DFT results

Within r2SCAN+rVV10, C6N16 (P63/m) is found to have a bulk modulus of 15 GPa.

Ta8Pd40Au16C (P4mm) (spin polarization neglected) was studied in r²SCAN, where its volume equals 15.7 Å³/atom.

Within r²SCAN, Pd3P (Pnma) is found to have a volume of 14.7 Å³/atom. Experimentally, it has a volume of 14.35 Å³/atom (diffraction).

Within HSE, Cd2GeP4 (Pnma) is found to have a calculated band gap of 1.26 eV.

Ca3SbBO3 (P63/mmc) was studied in HSE, where its calculated least direct gap equals 3.24 eV.

Within r²SCAN, the (41-50) surface plane of Lu3Pt4 (R-3) is found to have a work function of 3.72 eV.

Within r²SCAN, the (010) surface plane of Ra8In8O19 (Cm) (remark: may be polar) is found to have a surface energy of 1.09 J/m2.

V_Te^{×} in Rb2Pb2Te3 (Pnma) (at the Te-rich extreme) was studied in r2SCAN+rVV10, where its defect formation energy equals 2.06 eV.